Computed values

* Cd<sub>2</sub>Cs<sub>2</sub>Cu<sub>2</sub>S<sub>3</sub>Se (space group Cm): evGW0@r2SCAN theoretical band gap E<sub>g</sub> 3.33 eV
* Ir<sub>3</sub>Zn<sub>7</sub> (space group C2/m), (1 0 0)-oriented surface, t<sub>film</sub> = 20.0 Å: HSE06 theoretical band gap E<sub>g</sub> 0.00 eV
* MgPd<sub>2</sub> (space group Pnma): LDA theoretical band gap E<sub>g</sub> 0.00 eV
* CoFe<sub>3</sub>Mn (space group Cm), (0 1 0)-oriented surface, t<sub>film</sub> = 5.9 Å: HSE06 theoretical band gap E<sub>g</sub> 0.00 eV
* SiY<sub>3</sub> (space group Pnma): HSE12s theoretical band gap E<sub>g</sub> 0.00 eV
* dichromium carbide (space group Fddd): revTPSS theoretical band gap E<sub>g</sub> 0.00 eV
* La<sub>2</sub>PtSn<sub>2</sub> (space group C2/m), (0 1 0)-oriented surface, t<sub>film</sub> = 4.6 Å: HSE06 theoretical band gap E<sub>g</sub> 0.00 eV
* CuFSeSr (space group P4/nmm): N12-SX theoretical band gap E<sub>g</sub> 2.34 eV [experiment: CuFSeSr (P4/nmm): optical gap = 2.8 eV (at an unstated temperature, by optical transmission, on a film)]
* AgGaInLiS<sub>4</sub> (space group C2): HSE06 theoretical band gap E<sub>g</sub> 2.71 eV
* GaGePt (space group F-43m), (1 1 0)-oriented surface, t<sub>film</sub> = 8.4 Å: r2SCAN+SOC theoretical band gap E<sub>g</sub> 0.00 eV
* bismuth dioxide (space group C2/c), (0 0 1)-oriented surface, t<sub>film</sub> = 9.3 Å: vdW-DF2 theoretical band gap E<sub>g</sub> 0.00 eV [experiment: bulk BiO2 (C2/c): optical gap = 2.0 eV (at an unstated temperature)]
* AlRh<sub>5</sub>, (101) slab, ~11 Å slab cut parallel to {331} of the cubic parent structure, with Co occupying the outermost Rh sites: r²SCAN theoretical band gap E<sub>g</sub> 0.00 eV
* Ga<sub>2</sub>O<sub>7</sub>Si<sub>2</sub> (space group C2/m), (1 1 0)-oriented surface, t<sub>film</sub> = 4.8 Å: HSE06 theoretical band gap E<sub>g</sub> 4.91 eV
* Ag<sub>2</sub>In (space group Pnma): LDA theoretical band gap E<sub>g</sub> 0.00 eV
* Ga3N2P (space group C2), (100) surface, 5.1 Å film: HSE06 theoretical band gap E<sub>g</sub> 2.11 eV
* Ba<sub>2</sub>SeTe (space group Pmmn): HSE06 (remark: doubtful: the k-points may have missed a band edge, or a crossing of bands) theoretical band gap E<sub>g</sub> 2.29 eV